Compound	Space group	Case	experimental value	Functional	Remark	Result
Ca2AsH	P4/nmm	-	-	hybrid DFT (HSE06)	-	theoretical VBM–CBM gap 1.47 eV
Mg2Cu	Fddd	-	volume = 18.22 Å³/atom (diffraction)	DFT (r2SCAN)	-	cell volume per atom 17.7 A^3/atom
Au1 Na2	I4/mcm, tetragonal	-	-	PBEsol with the coupling to phonons	-	electronic specific heat coefficient γ 2.57 mJ/(mol K²)
Cl6 Pd1 Sr1	F-43m, cubic	-	-	hybrid DFT (HSE06)	-	theoretical E_g (direct) 1.95 eV
C1 Tl1 Y2	P63/mmc, hexagonal	-	-	r2SCAN+rVV10	-	heat of formation -0.53 eV per atom
Tm2Cd4Zn3	C2/m	-	-	DFT (r2SCAN)	-	theoretical density 9.22 g/cm^3; total density of states (TDOS) at E_F 0.28 per eV per atom
Ga1 In1 Pt1	P4/nmm, tetragonal	-	-	r2SCAN, for the best-conducting or the mean polarisation	-	ħω_p of the lowest plasmon (most conductive polarisation or polarisation average) 13.87 eV
Co1 Tc3 Zr2	R-3m, rhombohedral	-	-	DFT (r2SCAN)	the magnetic order is undecided	max. atomic moment 1.56 Bohr magnetons; spontaneous magnetization 0.21 T; spin polarization ratio at the Fermi energy (absolute value) 18 %; ferromagnetic stabilization energy relative to the lowest competing magnetic order 9 meV per magnetic atom
Rh3 Zr7	P63mc, hexagonal	-	-	DFT (r2SCAN)	-	Fermi velocity 1.56 10⁵ m/s
orthorhombic CuSe	-	-	CuSe (P63/mmc): cohesive energy = 603 kJ/mol, or 3.12 eV per atom (heats of formation); CuSe (klockmannite (α), P63/mmc): density = 5.99 g/cm³	r2SCAN+rVV10	-	theoretical density 6.12 g/cm^3; E_coh 3.59 eV per atom; total density of states (TDOS) at E_F 0.30 per eV per atom
columbite TiO2	-	-	TiO2 (Pbcn): optical gap = 3.18 eV (nanostructure, roughly, taken as an indirect gap, at an unstated temperature, by EELS and diffuse reflectance, on a nanocrystalline powder)	DD-r2SCANH	-	theoretical VBM–CBM gap 4.34 eV
1T-HfTe2	P-3m1	-	-	DFT (r2SCAN)	-	heat of formation -0.99 eV per atom
Ga	Fm-3m	-	Ga (Cmcm): volume = 18.63 Å³/atom (220 K, diffraction)	DFT (r2SCAN)	-	cell volume per atom 17.9 A^3/atom
Bi1 K1	P21/c, monoclinic	-	-	hybrid DFT (HSE06)	-	theoretical E_g (direct) 0.88 eV
Be2 Cs2 O3	P21/c, monoclinic	-	-	r2SCAN+rVV10	-	theoretical VBM–CBM gap 3.80 eV
Nb1 Se2 Sn1	P-6m2, hexagonal	-	-	DFT (r2SCAN)	-	RMS Fermi velocity v_F,rms 6.52 10⁵ m/s; intermediate-to-minimum plasma frequency ratio 2.2
Ni1 Si1 Ta4	I422, tetragonal	-	-	a sum over the Fermi surface (r2SCAN on LDA's structure, without spin-orbit coupling)	-	ρ_0λ along the worst transport axis 33.8 10⁻¹⁶ Ω m²; transport spin polarisation P_t (negative for minority spin) 0.0 %
rock salt PbSe	-	-	hole mass = 0.34 m_e (300 K)	r2SCAN+rVV10	-	largest principal effective mass of holes 0.15 m₀; energy separation between the highest and second-highest valence bands at the VBM k-point 1.58 eV; smallest vertical gap to the next band up among states near the conduction band edge 1.28 eV; minimum splitting between the top two valence bands near the VBM 1.49 eV; magnitude of the exchange splitting of the conduction band edge 0.00 eV; depth of the highest opposite-spin valence state below the valence band maximum 0.00 eV
GaAlSiO4	Pna21	-	-	DFT (r2SCAN)	-	heat of formation -2.61 eV per atom
Br3 K1 Mg1	P63/m, hexagonal	temperature: 300	-	PET-OMAD, anharmonic (SCPH), static frequency at 300 K (on a structure that the potential relaxed and DFT didn't)	-	static frequency of the lowest Γ-point optical phonon at 300 K from SCPH with a machine-learned potential 14 cm-1
α-YSF	P4/nmm, tetragonal	-	-	DFT (r2SCAN)	-	heat of formation -3.35 eV per atom
Cu2 Ga1 Sr1	R-3m, rhombohedral	-	-	DFT (r2SCAN)	-	ρ_el-ph (T = 300 K, lowest-resistivity direction) 9.99 μΩ·cm; resistivity anisotropy ρ_max/ρ_min 9.97; phonon-limited resistivity at 77 K from the Ziman formula (r2SCAN) 2.92 μΩ·cm; r2SCAN relative temperature coefficient of the electron-phonon resistivity, d(ln ρ)/dT, at 300 K 0.346 % per K; Drude relaxation time at 300 K (r2SCAN) 10.0 fs; intraband plasma energy at the r2SCAN level 5.84 eV
Al1 Li1 Se2	I-42d, tetragonal	-	Al1 Li1 Se2 (Pna21): band gap = 3.6 eV (powder, optical band gap)	hybrid DFT (HSE06)	-	theoretical E_g (direct) 3.97 eV
K2NaGaP2	Ibam	-	-	r2SCAN+rVV10	-	pressure derivative of the average refractive index (dn/dP) -6.50 10⁻³ per GPa; stress-optical constant C_max 28.3 per TPa; largest longitudinal-mode acousto-optic figure of merit 11.89 10⁻¹⁵ s³/kg; largest Brillouin scattering figure of merit n⁷p²/ρv 104.3 10⁻⁹ m² s/kg
Cr1 K1 S4 Sn1	P2/m, monoclinic	-	-	DFT (r2SCAN)	-	max. atomic moment 2.78 Bohr magnetons; spontaneous magnetization 0.00 T; ferromagnetic stabilization energy relative to the lowest competing magnetic order -21 meV per magnetic atom
Na1 Pb2 Sn1	P4/mmm, tetragonal	-	-	r2SCAN+rVV10	-	theoretical density 8.32 g/cm^3; signed distance to the hull of all other phases (positive above) 26 meV/atom; E_coh 2.83 eV per atom; total density of states (TDOS) at E_F 0.52 per eV per atom
Au2 Ca1 Ge2	I4/mmm, tetragonal	-	-	DFT (r2SCAN)	-	total solar absorptance of a smooth, flat surface 43 %; Q_LSP (−ε′/ε″) at 633 nm 0.00; power reflection coefficient at 633 nm 40 %; luminous transmittance in daylight (10 nm film) 33 %; 633 nm reflectivity contrast between light polarizations 14 points; ratio of the two largest principal plasma energies (smaller/larger) 0.75
Be1 Ho1 Si1	P63/mmc, hexagonal	-	-	DFT (r2SCAN)	-	r2SCAN square-wire resistivity ρ (w = 8 nm, T = 300 K) 28.8 μΩ·cm
Cu3 Rb1 Se2	R-3m, rhombohedral	element: Cu	-	PET-OMAD, harmonic (on a structure that the potential relaxed and DFT didn't)	-	wavenumber of the lowest-lying q = 0 optical phonon computed with an ML potential (negative for an unstable mode) 48 cm-1; highest zone-centre mode wavenumber from an ML force field neglecting LO/TO splitting 339 cm-1; MLIP-predicted frequency of the softest cell-doubling mode (negative for an unstable mode) 30 cm-1; frequency of the most unstable phonon mode with a machine-learned interatomic potential (negative, or 0 if all modes are stable) 0 cm-1; maximum phonon frequency (machine-learning potential) 343 cm-1; ⟨ω_ph⟩ (ML potential) 131 cm-1
β-MnO2	P42/mnm, tetragonal	-	volume = 9.24 Å³/atom (diffraction)	r2SCAN+U	-	cell volume per atom 9.2 A^3/atom
Ca3 Cl3 Ir1	Pm-3m, cubic	-	-	r2SCAN+rVV10	-	cell volume per atom 25.2 A^3/atom
C1 Hf3 N3 Sc1	Pm-3m, cubic	-	-	linear response in PBEsol	-	EPC constant λ 0.40